DFT-PBEsol gives the strontium tin germanide SrSn2Ge2 [No. 164] (remark: without LO-TO splitting) an ω_max(Γ) of 173 cm^-1.

DFT-PBEsol gives Mo6B3C [No. 38] (remark: without LO-TO splitting) an ω_max(Γ) of 587 cm^-1.

SevenNet-l3i5 (machine-learned potential) gives HfNb3CN3 [No. 38] (remark: without LO-TO splitting) an ω_max(Γ) of 649 cm^-1.

DFT-PBEsol predicts that the osmium aluminum silicide Os6AlSi [No. 123] (remark: without LO-TO splitting) has an ω_max(Γ) of 303 cm^-1.

DFT-PBEsol predicts that TiAu4 intermetallic [No. 87] (uniaxial ε_[100] = +1.5%, ε_⊥ = 0) (remark: without LO-TO splitting) has an ω_max(Γ) of 202 cm^-1.

PET-MAD-S 1.6 (machine-learned potential) predicts that stannite Cu2CdSnS4 [I-42m] (at 1.5 GPa) (remark: without LO-TO splitting) has an ω_max(Γ) of 341 cm^-1.

rVV10 predicts that the tin zinc sulfide SnZnS2 [No. 186] (remark: without LO-TO splitting) has an ω_max(Γ) of 325 cm^-1.

PET-OMat-S (machine-learned potential) gives cubic Mn2FeGa ((001) in-plane biaxial strain of -3%) (remark: without LO-TO splitting) an ω_max(Γ) of 277 cm^-1.

SOGGA gives Li6PO5Br [F-43m] (remark: without LO-TO splitting) an ω_max(Γ) of 1009 cm^-1.

r²SCAN+rVV10 gives TiWSe2Te2 [No. 187] (using the NbWSe2Te2 cell parameters) (remark: without LO-TO splitting) an ω_max(Γ) of 290 cm^-1.

In experiments on unstrained SiS2 (bulk chain structure of edge-sharing tetrahedra, Ibam), the highest zone-centre phonon is 630 cm⁻¹ (Raman). optB88-vdW predicts that CdI2-type silicon disulfide (uniaxial ε_[11-20] = +1%, ε_⊥ = 0) (remark: without LO-TO splitting) has an ω_max(Γ) of 545 cm^-1.

PET-MAD-S 1.6 (machine-learned potential) gives Ta2MoLi [P4/mmm] (remark: without LO-TO splitting) an ω_max(Γ) of 460 cm^-1.

When unstrained LiNbO3 (R-3) is measured, the highest zone-centre phonon is 738 cm⁻¹ (powder, Raman scattering). DFT-PBEsol predicts that ferroelectric lithium niobate [No. 161] ((11-20) in-plane biaxial strain of -0.5%) (remark: without LO-TO splitting) has an ω_max(Γ) of 879 cm^-1.

MEAM (force field) predicts that L12 titanium trialuminide (-0.5% uniaxial strain parallel to [110]) (remark: without LO-TO splitting) has an ω_max(Γ) of 378 cm^-1.

DFT-r2SCAN predicts that K2TlAsCl6 [R3] (remark: without LO-TO splitting) has an ω_max(Γ) of 257 cm^-1.

DFT-PBEsol gives MgHg3SSe2Te [No. 8] ((100) in-plane biaxial strain of +2.4%) (remark: without LO-TO splitting) an ω_max(Γ) of 300 cm^-1.

DFT-PBEsol gives In5NP2As2 [No. 160] (remark: without LO-TO splitting) an ω_max(Γ) of 494 cm^-1.

MACE-MPA-0 (machine-learned potential) gives the yttrium manganese gallium carbide YMn2Ga2C [No. 123] (-2% uniaxial strain parallel to [100]) (remark: without LO-TO splitting) an ω_max(Γ) of 521 cm^-1.

Experiment gives unstrained BaBiO3 (breathing-distorted perovskite, C2/m) a highest zone-centre phonon of 565 cm⁻¹ (Raman scattering). DFT-PBEsol gives rhombohedral BaBiO3 [R-3] (+0.8% uniaxial strain along [0001]) (remark: without LO-TO splitting) an ω_max(Γ) of 478 cm^-1.

DFT-r2SCAN gives the francium sodium thallium chloride Fr2NaTl3Cl6 [No. 38] (remark: without LO-TO splitting) an ω_max(Γ) of 209 cm^-1.

In experiments on unstrained GaSb (zinc blende, F-43m), the highest zone-centre phonon is 225.6 cm⁻¹ (Raman scattering). PET-OMat-S (machine-learned potential) predicts that gallium antimonide ((001) in-plane biaxial strain of -2%) (remark: without LO-TO splitting) has an ω_max(Γ) of 218 cm^-1.

As measured, GaS (P63/mmc) has a highest zone-centre phonon of 359 cm⁻¹ (layered hexagonal, Raman spectroscopy). DFT (LDA) gives beta-gallium(II) sulfide [No. 194] (remark: without LO-TO splitting) an ω_max(Γ) of 375 cm^-1.

DFT-HSE06 gives silver zinc tin sulfide [No. 7] ((001) in-plane biaxial strain of -0.75%) (remark: without LO-TO splitting) an ω_max(Γ) of 361 cm^-1.

DFT-PBEsol gives FeB-type TiSi [Pnma] (remark: without LO-TO splitting) an ω_max(Γ) of 465 cm^-1.

DFT-r2SCAN predicts that CuPN2 [No. 122] (uniaxial ε_[001] = -3.6%, ε_⊥ = 0) (remark: without LO-TO splitting) has an ω_max(Γ) of 1059 cm^-1.

DFT-PBEsol predicts that ZrSiC2 [R3m] (remark: without LO-TO splitting) has an ω_max(Γ) of 819 cm^-1.

HSE06+D3(BJ) predicts that ZrAuCl6 [P-1] (remark: without LO-TO splitting) has an ω_max(Γ) of 353 cm^-1.

DFT-r2SCAN gives GeSn9 [R3m] (+3% biaxial strain in the (0001) plane, other dimensions held) (remark: without LO-TO splitting) an ω_max(Γ) of 203 cm^-1.

DFT-PBEsol predicts that B11 TiCu (under biaxial strain of +2.4% in the (100) plane, other dimensions fixed) (remark: without LO-TO splitting) has an ω_max(Γ) of 289 cm^-1.

rigid-ion Morse (force field) gives thortveitite-type scandium pyrogermanate ((100) in-plane biaxial strain of -0.75%) (remark: without LO-TO splitting) an ω_max(Γ) of 1060 cm^-1.

DFT-r2SCAN predicts that BaPd2Sn2 [C2/m] (+2.4% uniaxial strain along [100]) (remark: without LO-TO splitting) has an ω_max(Γ) of 180 cm^-1.

DFT-PBEsol gives Hg4ZnSe2Te3 [No. 44] (shear strain of +3% between the [001] and [010] directions) (remark: without LO-TO splitting) an ω_max(Γ) of 180 cm^-1.